1. CuSe2 (Pa-3): GGA-PBEsol lattice constant a 6.038 Å, density 6.684 g/cm³, mean distance to the nearest neighbour 2.415 Å, shortest distance between two atoms 2.359 Å; vs experiment: a = 6.123 Å
2. CuPt-type Ga2AsSb: GGA-PBEsol energy of formation -0.19 eV/atom
3. AlCuCoTi (P4mm), (110) surface plane, film thickness 7.9 Å: r2SCAN+rVV10 work function 4.38 eV
4. Al2PtTa (I4/mmm): GGA-PBE density of states within about 0.4 eV of the Fermi level 0.715 states/eV per atom
5. monoclinic ZrO2 (P21/c): GGA-PBEsol calculated band gap 3.60 eV; vs experiment: band gap = 5.5 eV
6. TiHfN (Pmn21): GGA-PBE lattice constant a 3.149 Å, lattice constant b 5.207 Å, lattice constant c 5.114 Å, density 9.518 g/cm³, mean distance to the nearest neighbour 2.145 Å, shortest distance between two atoms 2.106 Å
7. Ni2FeC (Cc): PET-OMat-S (machine-learned potential) bulk modulus 199 GPa
8. CrPAs (C2/m), (100) surface plane, film thickness 10.9 Å: GGA-PBEsol (remark: doubtful) mean distance to the nearest neighbour 2.344 Å, distance between the film's outermost nuclei 9.675 Å, shortest distance between two atoms 2.276 Å
9. β-Zr2N2S, Sb-for-S substitution, site fraction 1/8: LDA (remark: doubtful) net spin moment of the cell 0.206 μB, largest spin moment on one atom 0.050 μB
10. NiRu2IrGe2 (P-4m2), (001) surface plane, film thickness 6.2 Å: GGA-PBE mean distance to the nearest neighbour 2.617 Å, distance between the film's outermost nuclei 3.970 Å, shortest distance between two atoms 2.616 Å
11. VSiC2 (P3m1), (11-20) surface plane, film thickness 6.3 Å: LDA work function 4.64 eV
12. Ta2C, (11-20) film, about 8 Å thick, with Hf for the outermost Ta: GGA-PBEsol mean distance to the nearest neighbour 2.137 Å, height between the outermost atoms 6.284 Å, distance from a replaced site to the nearest atom of the rest of the film 2.162 Å